DFT results

crystal & symmetry & system & observed & functional & result \\
\hline
dolomite CaMg(CO3)2 & R-3 & - & C33 = 113 GPa (dolomite, 298 K), C44 = 39.8 GPa (ultrasonic) & rVV10 & single-crystal elastic constant C33 113 GPa; single-crystal elastic constant C44 42.0 GPa; single-crystal elastic constant C66 67.4 GPa \\
α-Cs3Sb2Cl9 & P321 & - & - & HSE & ΔEf -1.51 eV atom⁻¹ \\
CeNiC2 & Amm2 & - & - & r2SCAN0 & ΔEf -0.37 eV atom⁻¹ \\
monoclinic Cu2GeS3 & - & at the r²SCAN equilibrium geometry & band gap = 1.65 eV (powder, 295 K, quantum-efficiency edge) & an optimally tuned hybrid with spin-orbit coupling & theoretical Eg^dir 1.16 eV \\
CaO & - & - & zone-centre TO phonon = 295 cm⁻¹ & revPBE+D3 & Γ-point TO mode frequency 280 1/cm \\
lacunar spinel GaNb4S8 & - & - & volume = 19.15 Å³/atom (50 K, diffraction) & BEEF-vdW & cell volume per atom 19.8 Å3/atom \\
hexagonal YAlO3 & - & - & volume = 12.34 Å³/atom (diffraction) & r2SCAN0 & cell volume per atom 11.6 Å3/atom \\
L12 PdCu3 & - & - & a = 3.7 Å (L1_2 (AuCu3 type), composition approximate) & GGA-PBEsol & unit-cell parameter a 3.656 Å \\